First-principles data

At the SevenNet-l3i5 (machine-learned potential) level, SnSiO4 (space group Pmma) shows a lowest optical phonon at the zone centre (negative if imaginary) of -171.8 cm⁻¹.
At the GGA-PBEsol level, Heusler FeCo2Ge shows a density of 9.082 g/cm³.
At the MS2 level, beta-Si3N4 (space group P6_3/m) (started as P63/m) (remark: doubtful: it includes the strain energy of another functional's geometry) shows a formation energy of -1.1 eV/atom. In the lab, it shows a formation enthalpy of -828 kJ/mol (powder, 298.15 K, fluorine combustion calorimetry).
At the SevenNet-l3i5+D3(BJ) (machine-learned potential) level, Zn7S5Se2 (space group I-4m2) shows a volume of 20 Å³/atom.
At the PBEsol+D3 level, Cd5S2Se2Te (space group I-4m2) (-4.5% uniaxial strain along [001]) shows a volume of 27 Å³/atom.
At the GGA-PBE level, GeSiO4 (space group C222_1) (+2.4% shear strain between [010] and [100]) shows a mean electron effective mass of 0.54 m_e.
At the r²SCAN level, Ag2InGaS4 (space group I-4) shows a bulk modulus of 63 GPa.
At the PET-MAD-S 1.6 (machine-learned potential) level, Pb2SSe (space group P3m1) shows an elastic constant C11 of 45.51 GPa, an elastic constant C12 of 53.76 GPa, an elastic constant C13 of 9.16 GPa, an elastic constant C33 of 73.40 GPa and an elastic constant C44 of 10.32 GPa.